DFT results

formula; space group; case; method; volume per atom [Å3/atom]; measured
Ni3HgAlGa; Pmmm; -0.5% biaxial strain in the (001) plane; MACE-MPA-0 (machine-learned potential); 13.4; -
Ca2MgSi2O7; P-421m; -; rigid-ion Morse (force field); 13.2; volume 12.93 Å³/atom (diffraction)
Ti2Se; P63/mmc; -; HSEsol; 16.7; Ti2Se (Pnnm): volume 16.46 Å³/atom (diffraction)
Sr4ZnCdSi4O2S12; P-4; -; r2SCAN+D3(BJ)-ATM; 22.6; -
AgPd2Zn; Fm-3m; starting from the I4/mmm structure; optB88-vdW; 15.7; -
Mg2YPO6; R3; -; PBEsol; 10.3; -
Al4Te3Se3; Cm; -; vdW-DF-C09; 29.6; -
PbSn4HgSe6; P2/m; under biaxial strain of +2% in the (010) plane; MACE-MPA-0 (machine-learned potential); 27.9; -
HfSnO4; Pmn21; +3% [001] uniaxial strain; r2SCAN; 12.4; -
Li2SnI4; P1; P1 order with 62% unlike pairs; PBEsol; 32.8; -
V2MoCrN4; P-6m2; -; HSE06; 8.6; -
HfTiAsP; P63mc; -; revTPSS; 17.2; -
LaSH; P-6m2; -; LDA; 17.2; -
InGaSb2; R-3m; -; PBEsol; 25.3; -
ThCr2Si2-type LaCo2Si2; -; -; PBEsol; 15.6; volume 16.27 Å³/atom (diffraction)
Cs2CrBr6; Fm-3m; +2% [110] uniaxial strain; r2SCAN; 34.5; -